{"compound": "InGaO3", "space_group": "R3c, rhombohedral", "method": "r2SCAN meta-GGA", "ε_inf": 4.29, "minimum optical phonon frequency at q = 0 [cm⁻¹]": 139, "maximum zone-center phonon frequency with LO-TO splitting [cm⁻¹]": 657}
{"compound": "TiPd4Zn3", "space_group": "I4/mmm, tetragonal", "method": "r2SCAN meta-GGA", "shear modulus G [GPa]": 61, "modulus of elasticity [GPa]": 163}
{"compound": "HZO(101) slab", "space_group": "P-4m2, tetragonal", "method": "r2SCAN meta-GGA", "specific surface energy [J/m²]": 1.31}
{"compound": "Cu2VBr5", "space_group": "I4/m, tetragonal", "method": "r2SCAN meta-GGA", "theoretical density [g/cm3]": 4.99, "cohesive energy (E_coh) [eV/atom]": 3.09, "D(E_F) [per eV per atom]": 0.551}
{"compound": "CaScAl3O7", "space_group": "P21/c", "method": "HSE06 hybrid DFT", "mean atomic volume [Å^3/atom]": 12.5}
{"compound": "Mg24CrV5O30", "space_group": "P1, triclinic", "method": "r2SCAN+U", "shear modulus G [GPa]": 117, "modulus of elasticity [GPa]": 285}
{"compound": "Lu2Hf2WSi4", "space_group": "Pnma", "method": "r2SCAN meta-GGA", "incompressibility [GPa]": 143}
{"compound": "MgAl2Se4", "space_group": "R-3m, rhombohedral", "method": "optB86b-vdW", "total magnetic moment per atom [Bohr magnetons per atom]": 0.00}
{"compound": "NaSr3SiS3", "space_group": "I-43m, cubic", "method": "r2SCAN meta-GGA", "mean atomic volume [Å^3/atom]": 26.9}
{"compound": "Pd5Pb3(011) slab", "space_group": "Pmma, orthorhombic", "method": "r2SCAN meta-GGA", "specific surface energy [J/m²]": 0.82}
{"compound": "Sr(HF2)2(110) slab", "space_group": "Fddd, orthorhombic", "method": "r2SCAN meta-GGA", "specific surface energy [J/m²]": 0.28}
{"compound": "Ni6Pd5Ge6(001) slab", "space_group": "I4/mmm, tetragonal", "method": "the study of adsorption in HSE06 (starting from r2SCAN's structures)", "CO adsorption energy (HSE06) [eV]": -0.04}
{"compound": "Pt3Al", "space_group": "Pm-3m", "system": "(111) surface", "method": "r2SCAN meta-GGA", "WF [eV]": 5.09}
{"compound": "Ni4AlSi3", "space_group": "R3", "system": "(11-23) surface, slab: large", "method": "the study of adsorption in BEEF-vdW (on RPBE's structures)", "BEEF-vdW ensemble uncertainty in the Cl adsorption energy [eV]": 0.18, "BEEF-vdW ensemble standard deviation of the OH adsorption energy [eV]": 0.22, "σ_BEEF-vdW(ΔE_ads(Cl) − ΔE_ads(OH)) [eV]": 0.12}
{"compound": "EuGe2-type barium disilicide", "method": "r2SCAN meta-GGA", "shear modulus G [GPa]": 42, "modulus of elasticity [GPa]": 100}
{"compound": "Sr6Fe4O13", "space_group": "Cmmm, orthorhombic", "method": "r2SCAN+U", "E_f [eV/atom]": -2.48}
{"compound": "Cd14SnTe16(110) slab", "space_group": "I-42m, tetragonal", "method": "r2SCAN+rVV10", "remark": "may be polar", "specific surface energy [J/m²]": 0.42}
{"compound": "hafnium carbodiimide", "space_group": "Pbcn, orthorhombic", "system": "He_i defect", "method": "r2SCAN meta-GGA", "net spin moment change of the simulation cell after inserting one helium atom [μB]": 0.00}
{"compound": "MgAl3", "space_group": "P6_3/mmc, hexagonal", "method": "r2SCAN meta-GGA", "theoretical density [g/cm3]": 2.53, "energy relative to competing phases [meV per atom]": 39, "cohesive energy (E_coh) [eV/atom]": 3.09, "D(E_F) [per eV per atom]": 0.39}
{"compound": "Ba5La3Sb6", "space_group": "P2_1, monoclinic", "method": "r2SCAN+rVV10", "remark": "the magnetic order is undecided", "total magnetic moment per atom [Bohr magnetons per atom]": 0.06}
{"compound": "LuW15O48", "space_group": "P1", "method": "r2SCAN+U", "remark": "the magnetic order is undecided", "largest atom-resolved magnetic moment [μB]": 0.73, "magnetization [T]": 0.03, "Fermi-level spin polarization magnitude [%]": 15, "energy change from FM to the most stable non-FM ordering [meV per magnetic atom]": 0.0}
{"compound": "Y2Cu2O5", "space_group": "Pm, monoclinic", "method": "r2SCAN+U", "mean atomic volume [Å^3/atom]": 13.9, "lab value": "Y2Cu2O5 (Pna21): volume 13.07 Å³/atom (diffraction)"}
{"compound": "BaSr2Fe2O6", "space_group": "I4/mmm", "method": "r2SCAN+U", "mean atomic volume [Å^3/atom]": 14.6}
{"compound": "Tl4Sr8PdNb10MoO40", "space_group": "P4/m, tetragonal", "method": "r2SCANh", "mean atomic volume [Å^3/atom]": 14.4}